Computed values

[DFT (PBEsol)] cubic barium metatitanate, (001)-plane biaxial strain: -2.4%: mass density = 6.374 g/cm3, average nearest-neighbor distance = 2.115 Å, shortest Ba–X distance (X in the first shell) = 2.741 Å, d_max from Ba to its first coordination shell = 2.800 Å, strain along the (001) plane normal = 1.773 % [observed: unstrained BaTiO3 (cubic, Pm-3m): density 6.02 g/cm³]
[DFT (r2SCAN)] Li2NbTaSe6 in R-3: average DOS within approximately ±0.2 eV of the Fermi level = 0.079 states/eV per atom
[DFT (LDA)] 4H-germanium in P6₃/mmc: elastic stiffness c44 = 46.20 GPa, ν_VRH = 0.205, empirically estimated Vickers hardness = 8.125 GPa, longitudinal wave velocity of the polycrystalline aggregate = 5.119 km s⁻¹, S-wave velocity of the polycrystalline material = 3.119 km s⁻¹, Debye characteristic temperature from elastic data = 367.1 K [observed: Ge (Fd-3m): Poisson's ratio 0.26 (296 K), microindentation hardness 7.644 GPa, longitudinal speed of sound 5.4 km/s (low frequency), Debye temperature 362 K; Ge (cubic, Fd-3m): transverse speed of sound 3.2 km/s]
[PET-MAD-S 1.6 (machine-learned potential)] La₄SbP₃ in Pm3̄m: E_f = -1.7 eV/atom
[WC] α-PbO2-type tin(IV) oxide in Pbcn: computed smallest direct gap = 1.236 eV [observed: SnO2 (Pbcn): band gap 3.74 eV (film, optical transmission)]
[DFT (PBEsol)] ZrMoN₂ in P6̄m2: E_f = -1.0 eV/atom
[DFT (PBE)] TiMn₂ Laves phase, (0001)-plane biaxial strain: +1.2%: net magnetic moment μ = 0.3 μ_B/atom
[DFT (r2SCAN)] PbCdSeTe in R3m, -0.8% strain applied along the [0001] axis (remark: without LO-TO splitting): highest-frequency Γ mode without LO–TO splitting = 134 1/cm
[DFT (PBE)] YLuSe₂F₂ in R3̄m, (0001)-plane biaxial strain: -0.8%: lattice constant a = 4.005 Å, cell parameter along the c axis = 26.84 Å, mass density = 6.143 g/cm3, average nearest-neighbor distance = 2.570 Å, shortest F–X distance (X in the first shell) = 2.343 Å, d_max from F to its first coordination shell = 2.434 Å
[TPSS] WS3 in Pm-3m: K0 = 100 GPa
[r2SCAN0] sodium lanthanum titanate in P4/mmm: computed smallest direct gap = 4.742 eV
[GW (G0W0 from PBEsol)] zinc-blende ZnS, (001)-plane biaxial strain: +1%: computed smallest direct gap = 3.243 eV [observed: unstrained ZnS (sphalerite, F-43m): band gap 3.6 eV (at Γ)]